We ran a learned potential, on slabs that it relaxed and DFT didn't on PbNbF7 (lead niobium fluoride) [Pa-3] and found that its mean surface energy of the equilibrium shape, from slabs that a learned potential relaxed and DFT didn't is 0.34 J/m², its share of the equilibrium shape on its main form of face, from slabs that a learned potential relaxed and DFT didn't is 96 %, its flatness of the equilibrium shape, from slabs that a learned potential relaxed and DFT didn't is 1, its elongation of the equilibrium shape, from slabs that a learned potential relaxed and DFT didn't is 1 and its sphericity of the equilibrium shape, from slabs that a learned potential relaxed and DFT didn't is 0.92.

We ran HSE06 hybrid DFT on Ga2SiO5 [C2/c] and found that its computed band gap is 5.37 eV.

When α-ZnC2O4·2H2O is calculated with r²SCAN+rVV10, the bulk modulus is 36 GPa.

We ran HSE06 hybrid DFT on Mg3Ti2O7 [Cmc21] and found that its computed band gap is 4.56 eV.

When ordered GaAs0.875P0.125 [F-43m] is calculated with r2SCAN meta-GGA, the volume is 22.4 Å³ per atom.

When BaZrN2 [Pna21] is calculated with r2SCAN meta-GGA, the shear modulus is 29 GPa and the Young's modulus is 78 GPa.

When Hg2(HF)(OH)2F2 [P21] is calculated with r²SCAN+rVV10, the volume is 11.7 Å³ per atom.

We ran RPBE on Ba2As [P-3m1] (compare: mixture) and found that its volume in RPBE is 56.04 Å³ per atom and its formation energy in RPBE is -0.896 eV per atom. As measured, Ba2As (I4/mmm) has a volume of 38.07 Å³/atom (diffraction).